{"compound": "hexagonal CrN2", "space_group": "#194", "method": "r2SCAN meta-GGA", "atomic volume [A^3/atom]": 8}
{"compound": "triclinic RbCoI4", "space_group": "#2", "method": "r²SCAN+U+rVV10", "atomic volume [A^3/atom]": 42}
{"compound": "WIrAl2", "space_group": "P4/nmm", "method": "r2SCAN meta-GGA", "atomic volume [A^3/atom]": 15}
{"compound": "MgSc2S4", "space_group": "Fd-3m", "system": "no spin", "method": "DFT (PBE)", "atomic volume [A^3/atom]": 22, "measured": "MgSc2S4 (Fd-3m): volume = 21.43 Å³/atom (diffraction)"}
{"compound": "monoclinic Ca2Ni5O8", "space_group": "#12", "method": "r²SCAN+U", "atomic volume [A^3/atom]": 11}
{"compound": "orthorhombic InSnCl3", "space_group": "#33", "method": "HSEsol", "atomic volume [A^3/atom]": 32}
{"compound": "PdP3", "space_group": "Im-3", "method": "r2SCAN meta-GGA", "atomic volume [A^3/atom]": 17}
{"compound": "orthorhombic SrH2", "method": "HSE06 hybrid DFT", "atomic volume [A^3/atom]": 15, "measured": "volume = 14.93 Å³/atom (293 K, diffraction)"}